Formula  Symmetry  Case  Theory  Remark  Result  expt.
trigonal SnZrTe$_{4}$  P$\bar{3}$m1  -  DFT-r2SCAN  doubtful: it includes the strain energy of another functional's geometry  heat of formation -0.60 eV per atom  -
trigonal ScGe$_{2}$InTe$_{5}$  P3m1  at 4 GPa  rev-vdW-DF2  -  cell length a 4.016 Å; c 17.15 Å; mass per unit volume 6.537 g/cm^3; mean NN distance 2.832 Å; d$_{min}$(Ge–first shell) 2.765 Å; d$_{max}$ from Ge to its first coordination shell 2.773 Å  -
cubic NiCo  Pm$\bar{3}$m  -  DFT (LDA)  doubtful: it includes the strain energy of another functional's geometry  heat of formation 0.19 eV per atom  -
1T'-TaTe2  C2/m  -2% uniaxial strain along [100]  PBE+D3(BJ)  -  V/N 24.9 Å3/atom  unstrained TaTe2 (C2/m): volume 26.32 Å³/atom (diffraction)
B2 RuTa  Pm$\bar{3}$m  -  DFT-r2SCAN  -  V/N 15.8 Å3/atom  volume 16.19 Å³/atom (diffraction)
rhombohedral scandium borate  R$\bar{3}$c  on the lattice of AlBO3  BLYP  -  harmonic mean of the directional hole effective masses 1.329 mₑ  -
tetragonal NiCo$_{3}$Fe$_{4}$  P4/mmm  -  revPBE  doubtful: it includes the strain energy of another functional's geometry  heat of formation -0.04 eV per atom  -
rhombohedral AlGa$_{3}$O$_{6}$  R3  -  PET-OMat-S (machine-learned potential)  -  V/N 9.7 Å3/atom  -
ZnSn2O3  -  sheet  DFT (LDA)  -  EA 3.25 eV  -
tetragonal SnSi$_{7}$  P$\bar{4}$m2  -  GFN1-xTB (tight binding)  -  V/N 23.0 Å3/atom  -
cubic RuSc  Pm$\bar{3}$m  on the lattice of TiRu  RPBE  -  near-Fermi-level density of states (DOS, window half-width ≈ 0.2 eV) 0.768 states/eV per atom; average electron speed at the Fermi level 5.894 10⁵ m/s  -
Ga6Sb5Bi  P-4m2  -  DFT-PBE  -  shear modulus (VRH average) 26.86 GPa; isotropic Young's modulus in the Voigt–Reuss–Hill (VRH) scheme 66.74 GPa; elastic stiffness c11 83.05 GPa; elastic stiffness c12 15.87 GPa; elastic stiffness c13 30.41 GPa; elastic stiffness c33 68.76 GPa  -